Computed values

crystal	symmetry	case	experiment	theory	remark	result
tetragonal NaMgAsO$_4$	I$\bar{4}$	-	-	HSE06 hybrid DFT	-	theoretical smallest valence-to-conduction band gap at the same k-point 6.010 eV
Mg3O2Se	Immm	-	-	r2SCAN meta-GGA	without LO-TO splitting	ω$_{max}$(Γ) 438 cm-1
NaAgAl2S4	I-4	-	-	DFT (PBEsol)	doubtful: two programs disagree under PBEsol	cell volume per atom 21.6 Å³/atom
tetragonal Zr$_4$RuPd	P4/mmm	-	-	r2SCAN meta-GGA	-	cell volume per atom 19.5 Å³/atom
monoclinic SrCu$_2$SiSe$_2$Te$_2$	C2	-	-	HSE06 hybrid DFT	-	⟨d⟩ from the Sr site to its 12 NNs 3.535 angstrom
hexagonal Co$_3$Si	P6$_3$/mmc	+2.4% [0001] uniaxial strain	-	r2SCAN meta-GGA	-	cell volume per atom 10.3 Å³/atom
orthorhombic V$_5$Ga	Cmmm	-	-	optB88-vdW	-	theoretical band gap E$_g$ 0.00 eV
orthorhombic Ga$_2$AlNSb$_2$	Imm2	-	-	DFT (PBEsol)	-	E$_{form}$ -0.14 eV per atom
AuAlS2	Pccm	-	-	r²SCAN+rVV10+SOC	-	cell volume per atom 22.0 Å³/atom
monoclinic BaFeSO	P2$_1$/m	-	-	rev-vdW-DF2	-	magnetic moment per atom 0.00 Bohr magnetons per atom
tetragonal PtAu$_2$Al	I4/mcm	-	-	DFT (PBEsol)	-	cell volume per atom 15.7 Å³/atom
MoP	P-6m2	-	-	r2SCAN meta-GGA	-	300 K lattice-scattering resistivity in the basal plane 12.47 μΩ cm; phonon-induced electrical resistivity in the c direction at 300 K 9.163 μΩ cm; electron-phonon coupling parameter 0.280; average distance an electron travels between collisions at 300 K 10.63 nm
hexagonal cadmium oxide	P6$_3$mc	-	CdO (Fm-3m): smallest direct gap 2.2 eV	r2SCAN meta-GGA	doubtful: the gap is so narrow that the bands may be crossed or inverted	theoretical smallest valence-to-conduction band gap at the same k-point 0.105 eV
cubic NbIrSi	F$\bar{4}$3m	-	NbIrSi (Pnma): volume 14.76 Å³/atom (diffraction)	r2SCAN meta-GGA	-	cell volume per atom 17.3 Å³/atom
monoclinic At$_2$Br	C2	-	-	rVV10	-	E$_{form}$ -0.39 eV per atom
monoclinic Ca$_4$YScS$_6$	C2/m	-	-	MACE-MPA-0 (machine-learned potential)	-	wavenumber of the lowest-lying optical phonon at the Brillouin zone centre (negative if imaginary) 91.50 cm-1